Computed values

Task: estimate the optPBE-vdW result for trigonal Cs6 O1 Te2 (P-3m1).
Answer: atomic volume 43.6 Å³ per atom

Task: estimate the r2SCAN result for trigonal Ca1 O8 Zn7 (P3m1) ((10-10) plane strained biaxially by +1.5%).
Answer: atomic volume 12.5 Å³ per atom

Q: What does PBEsol give for orthorhombic Cu2 Mg2 Sr1 (Fmmm)?
A: The atomic volume is 21.5 Å³ per atom.

Task: estimate the HSE06 result for Li3ScBi2 (P-3m1).
Answer: atomic volume 20.9 Å³ per atom

Task: estimate the PBEsol result for cubic Rh7 Ti1 (Fm-3m) ((001) plane strained biaxially by +1%).
Answer: atomic volume 13.7 Å³ per atom

Q: What does HSE06 give for LaBiO2Br2 (P4mm)?
A: The atomic volume is 22.7 Å³ per atom.

Task: estimate the PBEsol result for triclinic ordered MgAs0.5P3.5 (P1) ((001) plane strained biaxially by +1%).
Answer: atomic volume 20.0 Å³ per atom

Q: What does MACE-MPA-0 (machine-learned potential) give for orthorhombic Al1 As2 Ga4 P3 (Imm2)?
A: The atomic volume is 21.9 Å³ per atom.

Q: What does PET-MAD-S 1.6 (machine-learned potential) give for TiMoSi (Ima2)?
A: The atomic volume is 14.7 Å³ per atom.

Q: What does MACE-MPA-0 (machine-learned potential) give for monoclinic As1 Ba2 Cl2 Sb1 Sr2 (P2/m)?
A: The atomic volume is 37.2 Å³ per atom.

Q: What does PET-OMat-S+D3(BJ) (machine-learned potential) give for post-perovskite CaSnO3 (uniaxial [100] strain of +1%)?
A: The atomic volume is 12.5 Å³ per atom.
In experiments on unstrained CaSnO3 (Pm-3m), the volume is 10.97 Å³/atom (diffraction).

Q: What does PBEsol give for monoclinic N3 Sc1 Zr2 (C2/m)?
A: The atomic volume is 11.6 Å³ per atom.

Task: estimate the PBEsol result for CdAl4As4Se (R3m).
Answer: atomic volume 23.7 Å³ per atom

Task: estimate the PBEsol result for orthorhombic B4 Ca2 Co4 N1 O1 (Cmmm).
Answer: atomic volume 10.1 Å³ per atom

Task: estimate the PBEsol result for triclinic ordered LiTe0.25S0.75 (P1).
Answer: atomic volume 19.5 Å³ per atom

Task: estimate the r²SCAN+SOC result for monoclinic C2 Mo1 N4 Nb4 W1 (Cm).
Answer: atomic volume 10.8 Å³ per atom

Task: estimate the SevenNet-0 (machine-learned potential) result for tetragonal ordered Sr0.75Ca0.25Cl2 (I4/mmm).
Answer: atomic volume 28.4 Å³ per atom

Task: estimate the SevenNet-0 (machine-learned potential) result for orthorhombic Cu2 S2 Se1 Si1 (Imm2).
Answer: atomic volume 19.0 Å³ per atom

Task: estimate the TM result for Mg2SnGeAs4 (I-4).
Answer: atomic volume 25.8 Å³ per atom

Q: What does PBEsol give for monoclinic C1 N4 Si3 (Pm)?
A: The atomic volume is 10.6 Å³ per atom.

Task: estimate the PBEsol result for monoclinic Rb2 Se4 Sn2 Sr1 (C2/m).
Answer: atomic volume 32.1 Å³ per atom

Q: What does r2SCAN give for Pb2CdSTe2 (P-3m1)?
A: The atomic volume is 29.7 Å³ per atom.

Task: estimate the HSEsol result for orthorhombic Cr1 Si2 (Fddd).
Answer: atomic volume 11.2 Å³ per atom
In experiments on Cr1 Si2 (P6422), the volume is 12.02 Å³/atom (diffraction).

Task: estimate the MACE-MPA-0 (machine-learned potential) result for tetragonal In1 N1 Sr1 (P4/nmm).
Answer: atomic volume 21.3 Å³ per atom